Computed values

compound	space group	system	measured	functional	remark	result
ordered MgS$_{0.5}$Se$_{0.5}$(11$\bar{2}$0) surface	R3m	film 6.2 angstroms in thickness	-	HSE06@PBE	-	calculated band gap 3.65 eV
AgInTe2	R-3m	(11-20) surface, 6.3 Å film	-	DFT (r2SCAN)	-	electron work function 4.72 eV
B27 titanium monosilicide(0 1 0) surface	-	film 5.4 angstroms in thickness	-	DFT (PBEsol)	-	density of states N(E) averaged over approximately E$_{F}$ ± 0.2 eV 0.614 states/eV per atom
tetragonal indium monotelluride(1 0 0) surface	-	film 4.3 angstroms in thickness	bulk InTe (tetragonal TlSe-type, I4/mcm): band gap = 0.4 eV (77 K, scanning tunnelling spectroscopy)	HSEsol	-	calculated smallest direct gap 1.209 eV
ScVB$_{2}$(0 1 0) surface	P2$_{1}$/m	film 4.6 angstroms in thickness	-	r²SCAN+rVV10	-	electron work function 3.74 eV
BaNb$_{3}$O$_{6}$	Cm	point defect V$_{O}^{×}$, 30-site supercell	-	DFT (PBEsol)	-	density of states N(E) averaged over approximately E$_{F}$ ± 0.4 eV 0.447 states/eV per atom
W4S5Se3	Pm	neutral S vacancy (site 2 of 5), 24-atom cell, from the pure elements	-	DFT (PBE)	doubtful: it includes the strain energy of another functional's geometry	energy of formation 3.16 eV
Mg$_{2}$ScTa	Pmm2	point defect Nb$_{Ta}$, Nb doping level: 12.5%	-	DFT (PBEsol)	-	density of states N(E) averaged over approximately E$_{F}$ ± 0.4 eV 0.948 states/eV per atom
ordered Si$_{0.5}$Ge$_{0.5}$	C2/c	-	-	HSE06@PBE	-	calculated smallest direct gap 1.207 eV
ordered In$_{0.25}$Al$_{0.5}$Ga$_{0.25}$As$_{0.75}$Sb$_{0.25}$(0 1 0) surface	Cm	film 8.3 angstroms in thickness	-	DFT (r2SCAN)	-	mean nearest-neighbor separation 2.487 angstrom; slab thickness between the outermost nuclei 6.993 angstrom; closest atom–atom distance 2.422 angstrom
ordered AlP$_{0.5}$As$_{0.5}$(11$\bar{2}$0) surface	P3m1	film 5.9 angstroms in thickness	-	PBE+D3	-	calculated smallest direct gap 1.397 eV
TaVO$_{5}$	P2$_{1}$/m	-	-	r²SCAN0	-	calculated maximum bandgap in the neighbourhood of the Fermi energy 4.096 eV; calculated E$_{LUMO}$ − E$_{HOMO}$ 4.096 eV
h-TiAl$_{2}$	-	point defect V$_{Ti}^{×}$, 36-atom supercell, Ti-rich conditions	-	SevenNet-l3i5 (machine-learned potential)	-	energy of formation 1.90 eV
yttrium indium oxide	Pm	-	YInO3 (P63cm): band gap = 3.8 eV (powder, diffuse reflectance edge)	DFT (LDA)	-	calculated band gap 1.87 eV
HfTiSi(0 0 1) surface	Cmcm	film 8.6 angstroms in thickness	-	DFT (PBE)	doubtful: it includes the strain energy of another functional's geometry	surface energy γ 1.51 J/m²
ordered AlIn$_{0.5}$Ga$_{0.5}$O$_{3}$	R3	-	-	MS2	doubtful: it includes the strain energy of another functional's geometry	ΔE$_{f}$ -2.39 eV per atom
ordered Ga$_{0.5}$Al$_{0.5}$N	Pmc2$_{1}$	point defect V$_{Al}^{×}$, 32-site supercell	-	DFT (PBEsol)	-	total spin moment m$_{s}$ of the cell 3 μ_B; maximum atom-resolved spin moment 0.445 μ_B
iron	-	thin (110)-oriented layer, thickness ≈ 8 Å, Ni substituted for the outermost Fe	-	DFT (PBE)	-	mean nearest-neighbor separation 2.399 angstrom; out-of-plane distance between the outermost atoms 5.943 angstrom; substituent–host NN distance in the slab 2.399 angstrom
Ga2SeS	P3m1	sheet, 1 layer	-	PBEsol+D3(BJ)	-	calculated smallest direct gap 2.309 eV
ordered AlAs$_{0.5}$Sb$_{0.5}$(11$\bar{2}$0) surface	R3m	film 6.3 angstroms in thickness	-	DFT (PBEsol)	-	mean nearest-neighbor separation 2.507 angstrom; slab thickness between the outermost nuclei 4.921 angstrom; closest atom–atom distance 2.434 angstrom
ZrNbB4	Immm	-	-	DFT (PBEsol)	-	calculated density 6.604 g/cm^3; mean nearest-neighbor separation 2.021 angstrom; length of lattice vector a 3.126 angstrom; unit-cell edge length b 5.405 angstrom; c-axis lattice parameter 6.766 angstrom; average distance from Zr to its 12 nearest neighbors 2.474 angstrom
ordered Hf$_{0.5}$Zr$_{0.5}$Si$_{0.5}$Ge$_{0.5}$O$_{4}$	I$\bar{4}$	-	-	SCAN	doubtful: it includes the strain energy of another functional's geometry	ΔE$_{mix}$ vs. I$\bar{4}$ HfZrGe$_{2}$O$_{8}$ and I$\bar{4}$ HfZrSi$_{2}$O$_{8}$ 4.746 meV/atom
Hg	-	(101) film, about 12 Å thick, with Zn for the outermost Hg	-	DFT (PBE)	-	calculated band gap 0.00 eV
GeSi3	C2/m	(100) surface, 18.9 Å film, hydrogen-capped	-	DFT (PBEsol)	-	IP 4.56 eV
CoCrSi2	P21	(001) surface, 4.5 Å film	-	DFT (PBEsol)	-	magnetic moment 0.72 μB per atom
B2 TaW(1 1 0) surface	-	film 4.6 angstroms in thickness	-	DFT (r2SCAN)	doubtful: it includes the strain energy of another functional's geometry	surface energy γ 3.08 J/m²
VWMoSi$_{6}$	Fmm2	-	-	PET-MAD-S 1.6 (machine-learned potential)	-	ΔE$_{f}$ -0.40 eV per atom
rhombohedral germanium selenide	R3m	two-dimensional (2D) nanosheet, layer count 2	GeSe (orthorhombic layered, Pnma): ionisation energy = 5.48 eV (XPS)	DFT (PBE)	doubtful	IP 5.45 eV
ZrAl	P4/mmm	-	-	DFT (PBEsol)	-	density of states N(E) averaged over approximately E$_{F}$ ± 0.4 eV 0.711 states/eV per atom; direction-averaged Drude plasma frequency 5.376 eV; intraband plasma frequency ω$_{p}$ (E ∥ ab) 5.658 eV; intraband plasma frequency ω$_{p}$ (E ∥ c) 4.763 eV; mean ρ$_{0}$ × λ over crystal directions 9.488 10⁻¹⁶ Ω m²; ab-plane ρ × λ 8.435 10⁻¹⁶ Ω m²
ordered Sc$_{0.5}$In$_{0.5}$N	Pmmn	-	-	PET-MAD-S 1.6 (machine-learned potential)	-	G$_{Hill}$ 117.2 GPa; Young's modulus (Voigt–Reuss–Hill average) 292.2 GPa
CdI2-type hafnium diselenide	-	two-dimensional (2D) nanosheet, 1 monolayer	-	MACE-MPA-0 (machine-learned potential)	doubtful: it includes the strain energy of another functional's geometry	ΔE$_{f}$ -1.35 eV per atom
NaLiGaH2	I4mm	(110) surface, 8.5 Å film	-	DFT (PBE)	-	surface energy γ 0.20 J/m²